DFT results

GW (G0W0@r2SCAN) run on olivine-type Mg₂SiS₄ finished: calculated direct gap E_g^dir = 4.94 eV, QP renormalization factor Z_VBM = 0.79, Z(CBM) = 0.82
HSE06 run on orthorhombic CdSnSCl₂ [Cmcm] finished: calculated direct gap E_g^dir = 3.35 eV, calculated fundamental gap including spin–orbit effects = 3.28 eV, calculated smallest direct gap including spin–orbit coupling (SOC) = 3.32 eV; vs experiment: CdSnSCl2 (orthorhombic): band gap = 2.87 eV
HSE06 run on trigonal EuAs₂O₆ [P-31m] finished: calculated direct gap E_g^dir = 0.89 eV
HSE06 run on CaSe [P63/mmc] finished: calculated direct gap E_g^dir = 3.50 eV, calculated fundamental gap including spin–orbit effects = 3.03 eV, calculated smallest direct gap including spin–orbit coupling (SOC) = 3.35 eV; vs experiment: CaSe (NaCl structure, Fm-3m): smallest direct gap = 4.9 eV (2 K, at X); CaSe (NaCl type, Fm-3m): band gap = 3.85 eV (single crystal, 2 K, indirect, X conduction band to Γ valence band)
HSE06 run on hexagonal Y(ClO₄)₃ [P6₃/m] finished: calculated direct gap E_g^dir = 7.34 eV, calculated fundamental gap including spin–orbit effects = 7.33 eV
HSE06 run on trigonal AgCdScBr₆ [P-31c] finished: calculated direct gap E_g^dir = 3.60 eV, calculated fundamental gap including spin–orbit effects = 3.53 eV
HSE06 run on tetragonal Ag₅BiF₈ [I-4m2] finished: calculated direct gap E_g^dir = 3.53 eV, calculated fundamental gap including spin–orbit effects = 3.01 eV, calculated smallest direct gap including spin–orbit coupling (SOC) = 3.44 eV
HSE06 run on monoclinic NiFeV₄O₁₂ [C2] finished: calculated direct gap E_g^dir = 1.82 eV
HSE06 run on rhombohedral Pb₄RhSb₃O₁₃ [R3m] finished: calculated direct gap E_g^dir = 1.38 eV, calculated fundamental gap including spin–orbit effects = 1.20 eV, calculated smallest direct gap including spin–orbit coupling (SOC) = 1.22 eV
HSE06 run on rhombohedral Y₃Ag₃SnS₈ [R-3m] finished: calculated direct gap E_g^dir = 1.46 eV, calculated fundamental gap including spin–orbit effects = 1.05 eV, calculated smallest direct gap including spin–orbit coupling (SOC) = 1.44 eV
HSE06 run on triclinic (H₃O)FeMo₂O₈·2H₂O [P1] finished: calculated direct gap E_g^dir = 3.94 eV
HSE06 run on ilmenite-type TiSnO3 [R-3] finished: calculated direct gap E_g^dir = 2.35 eV, calculated fundamental gap including spin–orbit effects = 1.88 eV, calculated smallest direct gap including spin–orbit coupling (SOC) = 2.30 eV; vs experiment: band gap = 1.82 eV (powder, diffuse reflectance)
HSE06 run on monoclinic Sr₆P₂NBr₃ [C2/m] finished: calculated direct gap E_g^dir = 2.42 eV, calculated fundamental gap including spin–orbit effects = 2.35 eV
r2SCAN run on monoclinic KErP₄O₁₂ [P2₁] (remark: 4f levels left out) finished: calculated direct gap E_g^dir = 6.27 eV
HSE06 run on orthorhombic BaCr₂Se₄ [Pmmn] finished: calculated direct gap E_g^dir = 1.74 eV
HSE06 run on trigonal RaRuTeO₆ [P312] finished: calculated direct gap E_g^dir = 2.26 eV
HSE06 run on orthorhombic C₅H₉EuN₂O₈ [C222₁] finished: calculated direct gap E_g^dir = 3.59 eV
HSE06 run on trigonal LiCuGeF₆ [P-31c] finished: calculated direct gap E_g^dir = 2.57 eV, calculated fundamental gap including spin–orbit effects = 2.54 eV
HSE06 run on orthorhombic Li₂Ti₂(PO₄)₃ [Pbcn] finished: calculated direct gap E_g^dir = 0.29 eV
HSE06 run on Cd3SeS2 [Fdd2] finished: calculated direct gap E_g^dir = 1.89 eV, calculated fundamental gap including spin–orbit effects = 1.84 eV
r2SCAN run on trigonal Ba₃CePu₂O₉ [P-3m1] finished: calculated direct gap E_g^dir = 0.59 eV, calculated fundamental gap including spin–orbit effects = 0.70 eV
HSE06 run on orthorhombic CsCdMoF₆ [Imma] finished: calculated direct gap E_g^dir = 3.35 eV
HSE06 run on YCuO3 [Pbcm] finished: calculated direct gap E_g^dir = 2.86 eV, calculated fundamental gap including spin–orbit effects = 2.53 eV
HSE06 run on LiAcNbN3 [C2/c] finished: calculated direct gap E_g^dir = 2.11 eV, calculated fundamental gap including spin–orbit effects = 1.79 eV, calculated smallest direct gap including spin–orbit coupling (SOC) = 2.06 eV